crystal & symmetry & system & experimental value & theory & remark & result \\
\hline
Hf$_{2}$Ti$_{2}$BiSb & I4mm & - & - & LDA & - & density of states within about 0.2 eV of the Fermi level 0.579 states/eV per atom \\
C$_{10}$H$_{8}$N$_{6}$ & P2$_{1}$/c & +2.25% shear strain between [100] and [010] & - & r2SCAN+D3(BJ) & - & energy relative to the unstrained cell 0.116 meV/atom; shear stress 0.174 GPa \\
PdAu$_{5}$Ga$_{2}$Bi$_{2}$ & P3m1 & - & - & PBEsol & - & density of states within about 0.2 eV of the Fermi level 0.356 states/eV per atom \\
Rh$_{5}$Mn & P$\bar{3}$m1 & - & - & optPBE-vdW & - & density of states within about 0.2 eV of the Fermi level 1.433 states/eV per atom; spin polarisation near the Fermi level 3.05 %; largest spin moment on one atom 1.992 μB \\
Ni$_{9}$ZnSi$_{2}$ & P4/mmm & - & - & PET-OMat-S (machine-learned potential) & without LO-TO splitting & top optical phonon 314 cm⁻¹ \\
Cu2FeAlO4 & P-31m & - & - & PBEsol+DMFT & - & largest lasting moment of a d shell in the paramagnet 4.756 μB; largest instantaneous moment of a d shell 4.779 μB \\
ordered Zn$_{0.5}$Cd$_{0.5}$Te & P$\bar{4}$m2 & - & - & MACE-MPA-0 (machine-learned potential) & - & bulk modulus 40 GPa \\
RbNiO$_{6}$I & P312 & - & - & PBEsol+U & - & mean electron mass 2.81 electron masses \\
C$_{3}$HClO$_{3}$ & P2$_{1}$/c & - & - & r2SCAN+D3(BJ) & - & energy of formation -0.62 eV per atom \\
V$_{5}$W$_{3}$ & P4/mmm & - & - & PET-OMAD-S (machine-learned potential) & without LO-TO splitting & top optical phonon 307 cm⁻¹ \\
chalcopyrite ZnSnP$_{2}$ & - & +3% biaxial strain in the (110) plane & - & r2SCAN & - & volume 23.6 Å³ per atom \\
GdAu$_{6}$Si$_{2}$ & P4/mmm & - & - & HSE06 & - & volume 18.1 Å³ per atom \\
Hg$_{3}$Zn$_{3}$Se$_{4}$Te$_{2}$ & P3m1 & -4.5% uniaxial strain along [0001] & - & r2SCAN & - & volume 27.5 Å³ per atom \\
Y$_{3}$Zn$_{4}$Al$_{2}$ & C2/m & - & - & HISS & - & density of states within about 0.2 eV of the Fermi level 0.480 states/eV per atom \\
Rb2PbI4 & C2/m & - & - & PET-OMat-S (machine-learned potential) & - & volume 48.2 Å³ per atom \\
C$_{4}$H$_{5}$N$_{3}$O$_{2}$ & P1 & at 4 GPa & - & r2SCAN+D3(BJ) & - & longest distance from H to its first shell of neighbours 1.085 Å; change in volume -14.70 % \\
RhPdIn$_{2}$ & Fm$\bar{3}$m & - & - & HSE06 & - & lowest optical phonon at the zone centre (negative if imaginary) 103.0 cm⁻¹ \\
Cd$_{2}$CrAl$_{3}$O$_{8}$ & R$\bar{3}$m & on the lattice of Zn2CrAl3O8 & - & r2SCAN & - & mean electron mass 0.39 electron masses \\
MgHg$_{2}$Zn$_{3}$Te$_{6}$ & P3m1 & - & - & HLE16 & - & calculated smallest direct gap 0.984 eV \\
Mn$_{2}$GeSe$_{4}$ & I$\bar{4}$2m & -1.6% uniaxial strain along [001] & - & HSE06 & - & calculated smallest direct gap 2.421 eV; largest spin moment on one atom 4.339 μB \\
CoSn$_{2}$ & I4/mcm & - & volume = 18.42 Å³/atom (diffraction) & r2SCAN & - & volume 18.0 Å³ per atom \\
BeCdZnSe$_{3}$ & Imm2 & - & - & PET-OMAD-S (machine-learned potential) & - & energy of formation -0.64 eV per atom \\
Nb3Co4Ge4 & Immm & - & - & r2SCAN & - & calculated band gap 0.00 eV \\
Na$_{2}$H$_{2}$Te & C2/c & - & - & GW (G₀W₀@r2SCAN) & - & calculated smallest direct gap 4.763 eV \\
cubic TiLaO3 & Pm-3m & - & - & PBEsol & - & density of states within about 0.2 eV of the Fermi level 0.396 states/eV per atom \\
C$_{6}$H$_{8}$Cl$_{2}$N$_{2}$Ni & P2/c & - & - & rVV10 & doubtful & hole mass (harmonic mean over directions) 2.403 m_e \\
ZrTa$_{2}$Mo$_{2}$C$_{5}$ & C2/m & +2% biaxial strain in the (100) plane & - & PBEsol & - & density of states within about 0.2 eV of the Fermi level 0.252 states/eV per atom; energy relative to the unstrained cell 15.35 meV/atom; mean in-plane stress, positive in tension 11.06 GPa \\
UCd2P2O10 & C2/m & - & - & r2SCAN & without LO-TO splitting & top optical phonon 1076 cm⁻¹ \\
K2RuF6 & P-3m1 & - & - & SevenNet-l3i5 (machine-learned potential) & - & energy of formation -2.39 eV per atom \\
NiWO4 & P2/c & +4.5% uniaxial strain along [010] & - & mBEEF & - & net moment 0.33 μB per atom \\
AuBi$_{2}$S$_{3}$F & P2$_{1}$/m & on the lattice of AgBi2S3F & - & r2SCAN & - & calculated smallest direct gap 1.059 eV \\
Fe7InN2 & Fm-3m & +1.5% biaxial strain in the (001) plane, other dimensions held & - & PBEsol & doubtful & net moment 1.43 μB per atom \\